DFT results

Within PBE, Nb<sub>4</sub>N<sub>5</sub> (niobium nitride) in I4/m is found to have a lattice parameter a of 6.893 Å, a lattice parameter c of 4.291 Å, a calculated density of 7.196 g/cc, a mean nearest-neighbour distance of 2.116 Å, a shortest bond length from N to its first coordination sphere of 2.087 Å and a longest N bond length in the first coordination shell of 2.222 Å. Experiment gives it a = 6.873, c = 4.298 Å (diffraction).
1T-TiTe2 in P-3m1 (at 4 GPa) was studied in PBE+D3(BJ), where its lattice parameter a equals 3.611 Å, its lattice parameter c equals 6.192 Å, its calculated density equals 7.198 g/cc, its mean nearest-neighbour distance equals 2.713 Å, its shortest bond length from Te to its first coordination sphere equals 2.713 Å and its longest Te bond length in the first coordination shell equals 2.713 Å. Experimentally, TiTe2 (P-3m1) at ambient pressure has a density of 6.24 g/cm³. Experimentally, TiTe2 (hexagonal, P-3m1) at ambient pressure has a = 3.77, c = 6.49 Å.
LuBiAl<sub>2</sub>O<sub>6</sub> (lutetium bismuth aluminum oxide) in Fm-3m (under 9 GPa) was studied in PBEsol, where its lattice parameter a equals 7.303 Å, its calculated density equals 9.104 g/cc, its mean nearest-neighbour distance equals 1.977 Å, its shortest bond length from Al to its first coordination sphere equals 1.826 Å, its longest Al bond length in the first coordination shell equals 1.826 Å and its volume change equals -3.818 %.
Within PBEsol, RuSbS in P21/c is found to have a lattice parameter a of 6.177 Å, a length of lattice vector b of 6.108 Å, a lattice parameter c of 6.185 Å, a calculated density of 7.815 g/cc, a mean nearest-neighbour distance of 2.402 Å and a β (conventional cell) of 111.8 deg. When it is measured, the density is 7.76 g/cm³ (arsenopyrite type, 298 K, X-ray density).
Within PBEsol, 24R-SiC ((0001)-plane biaxial strain: -3%) is found to have a lattice parameter a of 2.989 Å, a lattice parameter c of 60.85 Å, a calculated density of 3.395 g/cc, a mean nearest-neighbour distance of 1.846 Å, a shortest bond length from C to its first coordination sphere of 1.845 Å and a longest C bond length in the first coordination shell of 1.884 Å. In the lab, unstrained SiC (21R, R3m) shows a = 3.079, c = 52.89 Å. In the lab, unstrained SiC (4H, P63mc) shows a density of 3.2 g/cm³.
ordered Ge<sub>0.5</sub>Si<sub>0.5</sub>O<sub>2</sub> in C2 (C2 atomic arrangement with 12% mixed pairs) was studied in PBE, where its lattice parameter a equals 5.113 Å, its length of lattice vector b equals 8.944 Å, its lattice parameter c equals 17.14 Å and its β (conventional cell) equals 90.90 deg.
Within PBEsol, TaNbO<sub>5</sub> (tantalum niobium oxide) in Pmn2<sub>1</sub> ((010)-plane biaxial strain: -0.75%) is found to have a lattice parameter a of 3.805 Å, a length of lattice vector b of 3.918 Å, a lattice parameter c of 12.86 Å, a calculated density of 6.130 g/cc, a mean nearest-neighbour distance of 1.873 Å and a shortest bond length from Nb to its first coordination sphere of 1.794 Å.
Within PBE, ordered InP<sub>0.5</sub>As<sub>0.5</sub> in P3m1 is found to have a lattice parameter a of 4.285 Å, a lattice parameter c of 7.045 Å, a calculated density of 4.973 g/cc and a mean nearest-neighbour distance of 2.610 Å.
ScGe2SbTe5 in P3m1 (-2% biaxial strain in the (0001) plane) was studied in rev-vdW-DF2, where its lattice parameter a equals 4.130 Å, its lattice parameter c equals 17.31 Å, its calculated density equals 6.167 g/cc, its mean nearest-neighbour distance equals 2.908 Å, its shortest bond length from Sc to its first coordination sphere equals 2.871 Å and its longest Sc bond length in the first coordination shell equals 2.991 Å.
Within PBE, Bi in P4/nmm is found to have a lattice parameter a of 4.636 Å, a lattice parameter c of 3.266 Å, a calculated density of 9.888 g/cc and a mean nearest-neighbour distance of 3.266 Å. When Bi (phase not stated) is measured, the density is 9.8 g/cm³ (solid phase).
Within PBEsol, InAlO<sub>3</sub> (indium aluminum oxide) in P6<sub>3</sub>/mmc is found to have a lattice parameter a of 3.256 Å, a lattice parameter c of 11.91 Å, a calculated density of 5.767 g/cc, a mean nearest-neighbour distance of 1.940 Å, a shortest bond length from O to its first coordination sphere of 1.880 Å and a longest O bond length in the first coordination shell of 1.884 Å.
TaVO5 in P2/m (+3% biaxial strain in the (001) plane) was studied in PBEsol, where its lattice parameter a equals 5.586 Å, its length of lattice vector b equals 3.526 Å, its lattice parameter c equals 11.69 Å, its calculated density equals 4.505 g/cc, its mean nearest-neighbour distance equals 1.788 Å and its shortest bond length from O to its first coordination sphere equals 1.661 Å.
Within LDA, defect chalcopyrite CdGa<sub>2</sub>Te<sub>4</sub> in I-4 is found to have a lattice parameter a of 6.028 Å, a lattice parameter c of 11.71 Å, a calculated density of 5.950 g/cc and a mean nearest-neighbour distance of 2.637 Å. Experiment gives it a = 6.08 Å (thiogallate type, annealed at 600 C) and a density of 5.77 g/cm³ (defect chalcopyrite).
Within PBE+D3(BJ), 1T-NbSe<sub>2</sub> in P-3m1 ((0001)-plane biaxial strain: -2%) is found to have a lattice parameter a of 3.358 Å, a lattice parameter c of 6.174 Å, a calculated density of 6.909 g/cc, a mean nearest-neighbour distance of 2.585 Å, a shortest bond length from Nb to its first coordination sphere of 2.585 Å and a longest Nb bond length in the first coordination shell of 2.585 Å. Experiment gives unstrained NbSe2 (2H, P63/mmc) a density of 6.3 g/cm³. Experiment gives unstrained NbSe2 (CdI2 type, P-3m1) a = 3.53, c = 6.29 Å (listed with 1050 C).
Within PBEsol, WNiSi<sub>4</sub> (tungsten nickel silicide) in R-3m (under 2.5 GPa) is found to have a lattice parameter a of 3.693 Å, a lattice parameter c of 21.57 Å, a calculated density of 6.939 g/cc, a mean nearest-neighbour distance of 2.328 Å and a W-site bond length averaged over the 8 nearest neighbours of 2.551 Å.
Li2La2Ti3O10 in I4/mmm (-1% biaxial strain in the (110) plane) was studied in PBEsol, where its lattice parameter a equals 3.829 Å, its lattice parameter c equals 25.99 Å, its calculated density equals 5.188 g/cc, its mean nearest-neighbour distance equals 1.970 Å, its shortest bond length from Ti to its first coordination sphere equals 1.767 Å and its longest Ti bond length in the first coordination shell equals 1.955 Å. In the lab, unstrained Li2La2Ti3O10 (I4/mmm) shows a = 3.83, c = 26.56 Å (powder X-ray diffraction).